Calculated properties

formula & symmetry & system & theory & cell volume per atom [Å^3/atom] & measured \\
\hline
Na2MgSnSe4 & I-4 & - & PBEsol & 29 & - \\
ScInS$_{3}$ & Cmc2$_{1}$, #36 & - & r²SCAN+D3(BJ)-ATM+SOC & 23 & - \\
SrPtSb & P-6m2 & - & PBEsol & 26 & - \\
Cu2InGaSe4 & I-4 & - & r2SCAN & 23 & - \\
Ra3Sr3SO5 & Cm & - & PBEsol & 22 & - \\
CdSnSe$_{2}$ & P4/mmm, #123 & - & HSE06 & 25 & - \\
SrAg & Pm-3m, #221 & - & r²SCAN+D3(BJ)+SOC & 29 & SrAg (Pnma): volume = 31.59 Å³/atom (diffraction) \\
MgInAlO4 & R3m & +3% uniaxial strain along [0001] & PET-MAD-S 1.6+D3(BJ) (machine-learned potential) & 11 & - \\
Ta$_{5}$Al & Cmmm, #65 & - & r²SCAN+SOC & 18 & - \\
Ba$_{2}$CuO$_{2}$F$_{2}$ & I4/mmm, #139 & - & LDA & 15 & - \\
Ti$_{2}$VCN$_{2}$ & Cm, #8 & - & PBEsol & 9 & - \\
RbScC2S6 & R-3 & - & r2SCAN & 25 & - \\